First-principles data

Formula  Symmetry  System  Theory  Remark  Result  measured
Co-Pd-Al compound Co2Pd11Al5  C2/m  -  PBE  -  average volume per atom 14.4 A^3/atom  -
Zr2CN  P4/mmm  +1.5% uniaxial strain along [001]  PBE  -  softest optical mode frequency at q = 0 (negative if unstable) 206.4 cm-1  -
ordered PbHf0.5Ti0.5O3  P4mm  -  PBE  without LO-TO splitting  highest optical phonon frequency at Γ 762 cm-1  -
AlNbO8Si2  I-4m2  -  r2SCAN  -  theoretical minimum direct band gap 3.853 eV  -
Li2ZrMoO6 (lithium zirconium molybdenum oxide)  R3  -  MACE-MPA-0 (machine-learned potential)  -  bulk modulus B_0 99 GPa  -
ordered Zr0.5Ti0.5NbN2  R3m  +1% biaxial strain in the (0001) plane  optB86b-vdW  -  density of electronic states g(E) within roughly 0.2 eV on either side of the Fermi level 0.407 states/eV per atom  -
diplatinum silicide (Pt2Si)  P63/mmc  at 10 GPa  r2SCAN  -  density of electronic states g(E) within roughly 0.2 eV on either side of the Fermi level 0.396 states/eV per atom  -
CF5Y3  P-62m  -  r2SCAN  -  theoretical minimum direct band gap 1.639 eV  -
SnC2Si9  P3  -  PBE  -  conduction-band effective mass 0.30 m₀  -
Sc-Ni compound ScNi3  Pm-3m  -  PET-OMat-S (machine-learned potential)  -  bulk modulus B_0 146 GPa  -
sodium antimonide (Na3Sb)  Pmm2  -  LDA  -  heat of formation -0.24 eV per atom  Na3Sb (P63/mmc): formation enthalpy = -219.5 kJ/mol (298 K)
β-cobalt  -  -  PBE  -  average volume per atom 11.0 A^3/atom  volume = 11.13 Å³/atom (291 K, diffraction)
TaWSe4 (tantalum tungsten selenide)  P-6m2  +4.5% biaxial strain in the (0001) plane  rev-vdW-DF2  -  a-axis lattice constant 3.528 Å; lattice constant c 12.77 Å; density ρ 8.212 g/cm3; mean NN distance 2.610 Å; distance from selenium to the closest atom in its first coordination shell 2.596 Å; maximum first-shell Se–neighbour separation r_max 2.625 Å  unstrained W0.50Ta0.50Se2 (alloy, CdCl2 type, R-3m): density = 8.999 g/cm³ (powder, X-ray density)
ordered Mg0.25Zn0.75O  Pm  +0.75% biaxial strain in the (010) plane  PBEsol+D3  -  conduction-band effective mass 0.20 m₀  -
AlAs2B5N4  Cm  -  PBEsol  -  density of electronic states g(E) within roughly 0.4 eV on either side of the Fermi level 0.154 states/eV per atom  -
ordered In0.4Al0.6As  I-4m2  +2.25% shear strain between [100] and [001]  PBEsol  -  mean NN distance 2.494 Å; distance from aluminum to the closest atom in its first coordination shell 2.461 Å; maximum first-shell Al–neighbour separation r_max 2.493 Å  -
LaYSc2O6 (lanthanum yttrium scandium oxide)  Cm  +1% biaxial strain in the (001) plane  SevenNet-0 (machine-learned potential)  -  ΔE vs. the undeformed cell 0.680 meV per atom; mean in-plane stress (negative in compression) 0.793 GPa  -
MgAg2In  Fm-3m  on the lattice of MgAg2Cd  vdW-DF-C09  -  bulk modulus B_0 96 GPa  -
Ga5N2As3  C2  -1% biaxial strain in the (100) plane  PET-OMat-S (machine-learned potential)  -  average volume per atom 17.8 A^3/atom  -
Mg6NPZn2  P4/mmm  on the lattice of Mg6Zn2BN  PET-OMat-S (machine-learned potential)  -  bulk modulus B_0 85 GPa  -
CuHgMnF6 (copper mercury manganese fluoride)  P-31c  -  PBE+U  -  highest spin magnetic moment among all atomic sites 4.630 μ_B  -
A15 SnTa3  -  +2.4% biaxial strain in the (001) plane, other dimensions held  PBE  -  density of electronic states g(E) within roughly 0.2 eV on either side of the Fermi level 1.126 states/eV per atom; ΔE vs. the undeformed cell 26.90 meV per atom; mean in-plane stress (negative in compression) 9.006 GPa  -
fluorite cerium dioxide  -  -  vdW-DF-cx+U  -  average volume per atom 13.5 A^3/atom  volume = 13.18 Å³/atom (298 K, diffraction)
CAsH6F  -  two-dimensional (2D) nanosheet  r2SCAN  doubtful  ionization potential 6.87 eV  -
HfZrS4  P-3m1  -  PBE+D3(BJ)  -  low-frequency dielectric constant 34.0  -
KYS2  R-3m  -  LAK  -  harmonic mean of the directional hole effective masses 0.640 m₀  -
K2SeO  P63mc  -0.8% uniaxial strain along [0001]  PET-OMat-S (machine-learned potential)  -  average volume per atom 26.8 A^3/atom  -
rubidium trisulfide (Rb2S3)  Cmc21  on the lattice of K2S3  TPSS  -  conduction-band effective mass 0.56 m₀  -
wurtzite cadmium selenide  P63mc  +3% uniaxial strain along [0001], other dimensions held  PBEsol  -  softest optical mode frequency at q = 0 (negative if unstable) 33.84 cm-1  -
CdCl6Ge  -  two-dimensional (2D) nanosheet, on the lattice of CdSiCl6  HSE06+D3(BJ)  -  theoretical minimum direct band gap 3.948 eV  -
BNO2  Pmm2  -  PBEsol  -  average volume per atom 9.2 A^3/atom  -
MgPtZn  Imma  -  SevenNet-l3i5 (machine-learned potential)  -  bulk modulus B_0 121 GPa  -